AgH4MoNS4 (I-4) was studied in rVV10, where its lowest zone-centre optic mode frequency (negative when imaginary) equals -179.4 cm⁻¹.

BaMg2AsSb (P3m1) was studied in evGW0@r2SCAN, where its calculated band-gap energy equals 1.65 eV.

Measurements on ScCuO2 (P63/mmc) find a volume of 12.79 Å³/atom (250 K, diffraction). ScCuO2 (C2/m) was studied in hybrid DFT (HSE06), where its average volume per atom equals 12.8 Å^3/atom.

Within GFN1-xTB (tight binding), Ti6N (P-31m) (+1.5% equibiaxial strain in (0001)) is found to have an average volume per atom of 15.8 Å^3/atom.

Al5P4As (Imm2) (at 2 GPa) was studied in PET-MAD-S 1.6 (machine-learned potential), where its average volume per atom equals 20.5 Å^3/atom.

Hf2NbIrO8 (Cmm2) was studied in PET-OMAD-S (machine-learned potential), where its average volume per atom equals 11.8 Å^3/atom.

BiSb3Te4Br4 (Cm) was studied in MACE-MPA-0+D3(BJ) (machine-learned potential), where its average volume per atom equals 34.2 Å^3/atom.

Na3Ta2BiO9 (P-3m1) was studied in DFT (r2SCAN), where its average volume per atom equals 12.8 Å^3/atom.

InAl4N5 (I-4m2) was studied in r2SCAN+D3(BJ), where its heat of formation equals -1.30 eV/atom.

Within DFT (PBEsol), CaY2P (R-3m) is found to have a bulk modulus B of 37 GPa.

Mg4IrCuIn2 (P-6m2) was studied in MACE-MPA-0 (machine-learned potential) (remark: without LO-TO splitting), where its highest optical phonon frequency at Γ equals 287 cm⁻¹.

Within RPA@PBEsol, Fe2AlGe (P4/mmm) (remark: doubtful: it includes the strain energy of another functional's geometry) is found to have a ΔH_mix relative to FeAl (Pm-3m) and FeGe (Pm-3m) of -47.70 meV/atom.

Within HISS, ZrAgGa2 (P4/mmm) (at 1.5 GPa) is found to have an average volume per atom of 17.3 Å^3/atom.

Zr6PtPd (Pm-3) was studied in TM, where its average volume per atom equals 20.0 Å^3/atom.

As measured, unstrained MgTiO3 (geikielite (hexagonal), R-3) has a refractive index of 2.19 (mean index). ilmenite-type magnesium titanate (ε = -3.6% along [1-100], all other strain components zero) was studied in r2SCAN+D3(BJ), where its direction-averaged optical dielectric constant equals 4.378 and its n∞ (orientational average) equals 2.092.

MoAlSi (P3212) was studied in DFT (r2SCAN), where its ρ equals 5.903 g/cm^3, its nearest-neighbor distance averaged over all atoms equals 2.576 Å, its lattice constant a equals 4.729 Å, its unit-cell edge length c equals 6.580 Å and its average Mo-site bond length (12 nearest neighbors) equals 2.756 Å.